Crystal, Symmetry, System, measured, Functional, Remark, Result
rock-salt europous oxide, -, under uniaxial strain of +1% in the [111] direction, unstrained EuO (Fm-3m): volume = 17.01 Å³/atom (diffraction), MACE-MPA-0 (machine-learned potential), -, V/N 16.5 Å3/atom
GaAl2N3, "Immm, no. 71", -, -, DFT-PBE, without LO-TO splitting, highest Γ-point phonon frequency 630 cm-1
GaAlBN3, "P3m1, no. 156", under 3 GPa pressure, -, DFT-PBE, -, change in cell volume -1.378 %
WMoS2Se2, P-6m2, -, -, GFN1-xTB (tight binding), doubtful: it relaxed to a cell whose proportions differ from the given one's by over 8%, lowest zone-center optical phonon frequency (negative if imaginary) 24.59 cm-1
W2N, I41/amd, -, -, PET-MAD-S 1.6 (machine-learned potential), -, V/N 12.1 Å3/atom
B2 iron monoaluminide, -, +1.6% biaxial strain parallel to (001), unstrained FeAl (Pm-3m): volume = 12.32 Å³/atom (diffraction), revPBE, -, V/N 12.3 Å3/atom
Na2V3SeO8, "R-3m, no. 166", -, -, PBE+U, -, a-axis lattice constant 6.216 Å; lattice parameter c 15.29 Å
NiAs-type molybdenum mononitride, "P6_3/mmc, no. 194", -, "MoN (phase not stated): formation enthalpy = -17 kcal/mol, or -0.369 eV/atom", optB88-vdW, doubtful: it includes the strain energy of another functional's geometry, heat of formation -0.33 eV/atom
Sr2HfSnO6, "P4/m, no. 83", -, -, DFT-PBEsol, -, V/N 13.4 Å3/atom
Ag3Cu3Sn2, "Pm, no. 6", -, -, LDA+SOC, -, average DOS within approximately ±0.2 eV of the Fermi level 0.291 states/eV per atom
MoZrTaSe6, -, two-dimensional (2D) nanosheet, -, DFT-PBE, -, average DOS within approximately ±0.2 eV of the Fermi level 0.513 states/eV per atom; maximum spin magnetic moment on a single atom 0.767 Bohr magnetons
Y2InAl2N5, "R3m, no. 160", -, -, DFT-PBE, -, calculated band gap 0.66 eV
VAsI, P-6m2, -, -, optB88-vdW, doubtful: it includes the strain energy of another functional's geometry, heat of formation -0.41 eV/atom
La2ScAlO6, Fm-3m, -, -, SevenNet-l3i5 (machine-learned potential), -, heat of formation -3.34 eV/atom
monoclinic indium digermanate, -, under uniaxial strain of -1.2% in the [001] direction, "unstrained In2Ge2O7 (C2/m): volume = 12.73 Å³/atom (300 K, diffraction)", MACE-MPA-0+D3(BJ) (machine-learned potential), -, V/N 13.2 Å3/atom
ordered In0.25Ga0.25Al0.5Sb, "P1, no. 1", "ordering with Cm symmetry, 54% of pairs unlike", -, DFT-r2SCAN, -, calculated band gap 0.70 eV
NiCu, "Cmmm, no. 65", under 12 GPa pressure, -, DFT (LDA), -, mean Fermi speed 3.466 10⁵ m/s
Cu3Co5, Pmm2, -, -, DFT-PBE, -, magnetization M 1.00 μ_B/atom
ordered GeS0.5Te0.5, "Cm, no. 8", -, -, DFT (LDA), -, calculated min. direct gap 0.396 eV
KCuMnN2, "P-4m2, no. 115", -, -, SevenNet-0 (machine-learned potential), -, V/N 14.5 Å3/atom
Hf3GeO8, "P-43m, no. 215", -, -, HSE06@PBE, -, calculated min. direct gap 6.254 eV
ordered Na0.5Li0.5S, "P6_3/mmc, no. 194", +3% biaxial strain parallel to (0001), -, DFT-PBEsol, -, average electron effective mass 0.42 m0
Cd3Se2Te, "P3m1, no. 156", under uniaxial strain of +0.75% in the [0001] direction, -, DFT-PBEsol, -, a-axis lattice constant 4.392 Å; lattice parameter c 10.87 Å; ρ 5.699 g/cm³; mean nearest-neighbor separation 2.667 Å; distance from selenium to the closest atom in its first coordination shell 2.634 Å; maximum distance from Se to its first-shell neighbors 2.670 Å
LaMnSi2O7, "Cmme, no. 67", -, -, PBE+U, -, magnetization M 0.00 μ_B/atom